DFT results

Within HSE06, BaCu2S2 (No. 62) is found to have a theoretical band-gap energy of 2.1 eV. Experiment gives BaCu2S2 (Pnma) a band gap of 2.3 eV (α). TiPtBe2 (Fm-3m) was studied in r2SCAN, where its theoretical band-gap energy equals 0.0 eV. Within r2SCAN, In5Ni9 (No. 187) is found to have a theoretical band-gap energy of 0.0 eV. Within HSE06, Rb2NaInBr6 (Fm-3m) is found to have a theoretical band-gap energy of 3.1 eV. Within r2SCAN, CdCuLa4Mg2 (No. 123) is found to have a theoretical band-gap energy of 0.0 eV. Within PBE, cubic perovskite lanthanum scandium oxide (No. 221) is found to have a theoretical band-gap energy of 2.8 eV. As measured, LaScO3 (Pnma) has a band gap of 6.0 eV (onset of optical conductivity). KNb3O10Ra2 (No. 36) was studied in HSE06, where its theoretical band-gap energy equals 3.8 eV. ClInO3Ra2 (No. 129) was studied in HSE06, where its theoretical band-gap energy equals 3.0 eV. BeBiClO2 (No. 20) was studied in G0W0 with spin-orbit coupling, where its theoretical band-gap energy equals 3.8 eV. Be2MoN4Zn (No. 31) was studied in HSE06, where its theoretical band-gap energy equals 3.5 eV. Ni2In-type MnFeGe (P63/mmc) was studied in PBE, where its theoretical band-gap energy equals 0.0 eV. Within an optimally tuned hybrid with spin-orbit coupling, AgHgSeTeTl (No. 36) is found to have a theoretical band-gap energy of 1.4 eV. Within r2SCAN, IrRhZn2 (No. 166) is found to have a theoretical band-gap energy of 0.0 eV. Within r2SCANh, Cs2GeIF5 (R32) is found to have a theoretical band-gap energy of 4.2 eV. Li2CrO4 (Fd-3m) was studied in PBEsol, where its theoretical band-gap energy equals 2.2 eV. Within GW (G₀W₀@r2SCAN), CaLi3N3V (No. 12) (start: r²SCAN) is found to have a theoretical band-gap energy of 0.9 eV. Within DD-RSH-CAM with spin-orbit coupling, Br3InSn (No. 161) is found to have a theoretical band-gap energy of 3.7 eV. Within HSE06, AuCl7Te (No. 2) is found to have a theoretical band-gap energy of 2.8 eV. Within HSE06, AlBaF6Rb (No. 216) is found to have a theoretical band-gap energy of 9.9 eV. Within PBE, O7STe2 (No. 31) is found to have a theoretical band-gap energy of 3.3 eV. NaNbCl6 (P312) was studied in r2SCAN+rVV10, where its theoretical band-gap energy equals 2.5 eV. Ca2CdSb2 (No. 62) was studied in HSE06, where its theoretical band-gap energy equals 0.8 eV. Within HSE06, CsNaO6V2 (No. 15) is found to have a theoretical band-gap energy of 4.8 eV. Within r2SCAN+U+rVV10, manganese(III) arsenate (MnAsO4) (No. 15) is found to have a theoretical band-gap energy of 1.1 eV. NiAs-type MnSe (P63/mmc) was studied in PBE, where its theoretical band-gap energy equals 0.4 eV. In experiments on MnSe (NaCl type, Fm-3m), the band gap is 2.5 eV. Within DD-r2SCANH with spin-orbit coupling, Na2O4TiZn (No. 13) is found to have a theoretical band-gap energy of 5.7 eV. Within r2SCAN, In5IrLu (No. 123) is found to have a theoretical band-gap energy of 0.0 eV. LaNiSb (P63/mmc) was studied in HSE06, where its theoretical band-gap energy equals 0.0 eV. Within vdW-DF3-opt2, Bi8Te3 (No. 166) is found to have a theoretical band-gap energy of 0.0 eV. Within r2SCAN+rVV10, F3Pb (No. 67) is found to have a theoretical band-gap energy of 2.2 eV. Within HSE06, Tl2CdCl4 (P4/mmm) is found to have a theoretical band-gap energy of 3.4 eV. FeO4ScSr (No. 160) was studied in r2SCAN+U, where its theoretical band-gap energy equals 2.2 eV.